Simulation summary

* BSe (R-3m): HSE06+D3 calculated minimum direct band gap 3.89 eV, calculated band gap including spin-orbit coupling 2.41 eV, density 4.84 g/cc, signed distance to the hull of all other phases (positive above) 11 meV/atom
* LiBiTiO4 (P21/c): DFT-HSE06 calculated minimum direct band gap 3.94 eV
* Ba<sub>2</sub>Sr<sub>2</sub>O(O<sub>2</sub>)<sub>3</sub> (P4/mmm): DFT-HSE06 calculated minimum direct band gap 3.40 eV, calculated band gap including spin-orbit coupling 3.37 eV, density 5.25 g/cc, signed distance to the hull of all other phases (positive above) 57 meV/atom
* LiCuMg<sub>11</sub>Zn<sub>15</sub>Te<sub>27</sub> (R3m): DFT-r2SCAN calculated minimum direct band gap 1.76 eV
* CaAl<sub>2</sub>S<sub>4</sub> (calcium thioaluminate) (R-3m): rev-vdW-DF2 calculated minimum direct band gap 1.59 eV; vs lab value: CaAl2S4 (Fddd): band gap = 4.63 eV (single crystal, 300 K, optical energy gap)
* CaPtO<sub>3</sub> (Cmcm): DFT-HSE06 calculated minimum direct band gap 3.21 eV, calculated band gap including spin-orbit coupling 3.14 eV
* Hg2Ta2O7 (C2/c): DFT-HSE06 calculated minimum direct band gap 2.82 eV, calculated band gap including spin-orbit coupling 2.73 eV, density 10.14 g/cc, signed distance to the hull of all other phases (positive above) 27 meV/atom; vs lab value: Hg2Ta2O7 (Fd-3m): band gap = 1.8 eV
* Tm<sub>2</sub>SnS<sub>4</sub> (Fd-3m): DFT-HSE06 (remark: 4f levels left out) calculated minimum direct band gap 2.04 eV
* Ta2O5 (C2/m): DFT-HSE06 calculated minimum direct band gap 4.50 eV, calculated band gap including spin-orbit coupling 3.73 eV; vs lab value: Ta2O5 (Amm2): band gap = 4.0 eV (powder, diffuse reflectance); Ta2O5 (phase not stated): band gap = 3.9 eV
* stannite Cu2CdGeSe4 (I-42m): DFT-HSE06 calculated minimum direct band gap 0.88 eV; vs lab value: optical gap = 1.2 eV (taken as a direct gap, at 300 K, from a Tauc plot of absorption, on a single crystal)
* In6MoO12 (R-3): DFT-HSE06 calculated minimum direct band gap 3.72 eV
* Ca<sub>2</sub>AuO<sub>2</sub>Cl (R-3m): DFT-HSE06 calculated minimum direct band gap 4.03 eV, calculated band gap including spin-orbit coupling 3.71 eV
* Hf<sub>3</sub>CoIrCuInSb<sub>2</sub> (P3m1): DFT-HSE06 calculated minimum direct band gap 1.33 eV, calculated band gap including spin-orbit coupling 0.82 eV
* ordered Na<sub>3</sub>Ga<sub>1.5</sub>Al<sub>1.5</sub>Te<sub>2</sub>O<sub>12</sub> (I-43d): DFT-HSE06 calculated minimum direct band gap 4.41 eV
* CuS (copper(II) sulphide) (Pbca): DFT-HSE06 calculated minimum direct band gap 1.85 eV
* YIrW<sub>3</sub>Se<sub>12</sub> (R3): HSE06+D3 calculated minimum direct band gap 1.58 eV, calculated band gap including spin-orbit coupling 1.39 eV, density 6.07 g/cc, signed distance to the hull of all other phases (positive above) 420 meV/atom